Simulation summary

Fe3Ge in Pm-3m, -2% uniaxial strain along [111] | BEEF-vdW | density of states within about 0.2 eV of the Fermi energy 0.795 states/eV per atom | ⟨v_F⟩ 2.605 10⁵ m/s | spin polarization around the Fermi energy -40.75 % | maximum spin magnetic moment on a single atom 2.228 Bohr magnetons | ΔE vs. the undeformed cell 4.119 meV per atom | axial stress under uniaxial loading (tensile positive) -5.449 GPa [measured: unstrained Fe3Ge (Pm-3m): ordered moment = 2.2 μB (for Fe, magnetization and Mossbauer spectroscopy)]
RbKAgAs in P2_1/m | N12 | computed energy band gap 1.01 eV